Task: estimate the r²SCAN+rVV10+SOC result for CaCu2GeSe4 [I-42m] (remark: doubtful).
Answer: directionally averaged hole effective mass (harmonic mean) 0.751 mₑ

Q: What does optPBE-vdW give for Se on the I site (site 3 of 3) in W₂O₃I₄ [P1̄, triclinic] (1 in every 16 substituted) (remark: doubtful: it includes the strain energy of another functional's geometry)?
A: The ΔE_sub is 0.68 eV.

Task: estimate the GAM result for AlB2-type ThSi₂.
Answer: mean atomic volume 18.5 Å3/atom
Measurements on it find a volume of 20.38 Å³/atom (diffraction).

Task: estimate the HISS result for V₄WIr₅(110) [P4/mmm, tetragonal] (d_slab = 3.9 Å) (remark: doubtful).
Answer: density of electronic states g(E) within roughly 0.2 eV on either side of the Fermi level 0.675 states/eV per atom

Q: What does DFT-LDA give for Al₂NP [Pmc2₁, orthorhombic]?
A: The conduction-band effective mass is 0.25 mₑ.

Q: What does DFT (PBEsol) give for TiNb₂Si₆(001) [C222, orthorhombic] (d_slab = 19.7 Å)?
A: The density of electronic states g(E) within roughly 0.2 eV on either side of the Fermi level is 0.502 states/eV per atom.

Task: estimate the r²SCAN+SOC result for a neutral N interstitial in AgSb3 [R-3m] (52-atom cell, Sb-rich) (remark: doubtful: it includes the strain energy of another functional's geometry).
Answer: defect formation energy 1.94 eV

Task: estimate the DFT (PBEsol) result for a (001) film of VMo11 (about 13 Å thick ({110} on the underlying cubic axes)).
Answer: lattice parameter a 4.408 Å, lattice parameter b 6.226 Å, mean NN distance 2.631 Å and z_max − z_min of the atomic positions 10.85 Å

Q: What does N12 give for Ta₂V₃Re₆Si [Amm2, orthorhombic]?
A: The density of electronic states g(E) within roughly 0.4 eV on either side of the Fermi level is 0.493 states/eV per atom and the ΔE_mix vs. Cmmm V₅Re₆Si and Cmmm Ta₅Re₆Si is 37.98 meV/atom.

Q: What does HSE06 hybrid DFT give for a neutral S-on-Se antisite in KBiSSe [R3m] (28-atom cell)?
A: The average outward displacement of the defect's nearest neighbors is -0.051 Å and the maximum host-atom displacement is 0.065 Å.

Q: What does DFT (PBEsol) give for Cl on the O site (site 4 of 8) in ordered Mg₀.₃₇₅Cd₀.₂₅Zn₀.₃₇₅O [Cm, monoclinic] (1 in every 16 substituted)?
A: The ΔE_sub is 2.70 eV.

Task: estimate the DFT (PBEsol) result for Pd₆Ge₂S(101̄0) [P6̄2m, hexagonal] (d_slab = 6.0 Å).
Answer: WF 4.85 eV